Computed values

compound & symmetry & method & remark & bulk modulus B_0 [GPa] & experimental value \\
\hline
OsRu3Sb8 & C2/m & DFT-PBEsol & - & 134 & - \\
InAlO3 & C2/m & MACE-MPA-0 (machine-learned potential) & - & 141 & - \\
CoPt2Al2 & Imm2 & EAM (force field) & - & 173 & - \\
Fe2Pt3Co3 intermetallic & P4mm & EAM (force field) & - & 195 & - \\
Ge7Se8Sn & Cm & rVV10 & - & 29 & - \\
WZ InP & - & DFT (LDA) & - & 71 & InP (F-43m): bulk modulus = 71 GPa (from measured elastic constants) \\
titanium hafnium oxide (TiHf2O6) & C222 & DFT-PBEsol & - & 75 & - \\
manganese oxide (MnO2) & Fd-3m & CHGNet 0.3.0 (machine-learned potential) & not the ground state & 66 & MnO2 (phase not stated): bulk modulus = 340 GPa (polycrystal, adiabatic, Birch-Murnaghan fit, initial density 4.31 g/cm3, shock-wave Hugoniot) \\